DFT-PBEsol run on rhombohedral Bi5Ga2In3 (space group R3m, no. 160), same cell size and shape as In3Ga2Sb5 finished: calculated Eg = 0.00 eV
hybrid DFT (HSE06) run on monoclinic WZr2 (space group C2/m, no. 12), same cell size and shape as Ti2W finished: calculated Eg = 0.00 eV
BEEF-vdW run on Zr2Pd2LiAg (space group Amm2) finished: calculated Eg = 0.00 eV
hybrid DFT (HSE06) run on cubic BaO4Sr3 (space group Pm-3m, no. 221) finished: calculated Eg = 3.89 eV
DD-RSH-CAM+SOC run on monoclinic O6SbSr2Y (space group C2/m, no. 12), same cell size and shape as Sr2ScSbO6 finished: calculated Eg = 8.22 eV
evGW@r2SCAN run on hexagonal CsRbSc2Te4 (space group P-6m2, no. 187) finished: calculated Eg = 2.68 eV
GLLB-SC run on tetragonal BaO2, sheared by +1.5% between the [001] and [110] axes finished: calculated Eg = 5.37 eV
DFT-PBEsol run on orthorhombic CuHfS4Sc (space group Imma, no. 74) finished: calculated Eg = 0.00 eV
hybrid DFT (HSE06) run on trigonal Al3InSb4 (space group P3m1, no. 156), +1% isotropic strain within the (11-20) plane finished: calculated Eg = 1.15 eV
WC run on rhombohedral BaPd2Zn (space group R-3m, no. 166) finished: calculated Eg = 0.00 eV
GW (G₀W₀@HSE06) run on delafossite AgAlO2 (space group R-3m, no. 166), +0.75% isotropic strain within the (10-10) plane finished: calculated Eg = 3.17 eV [experiment: unstrained AgAlO2 (3-layer polytype, R-3m): band gap = 3.2 eV (powder, diffuse reflectance)]
evGW@r2SCAN run on ZnBi2TiO6 (space group R3) finished: calculated Eg = 4.53 eV
OFR2 run on PtCoCuAl2 (space group Cm) finished: calculated Eg = 0.00 eV
DFT (r2SCAN) run on monoclinic AlAs2Ga3InSb3 (space group Cm, no. 8) finished: calculated Eg = 0.50 eV
HSEsol run on trigonal NZr2 (space group P-3m1, no. 164) finished: calculated Eg = 0.00 eV
HSE06+D3(BJ) run on SbP3O4F4 (space group P1) finished: calculated Eg = 4.62 eV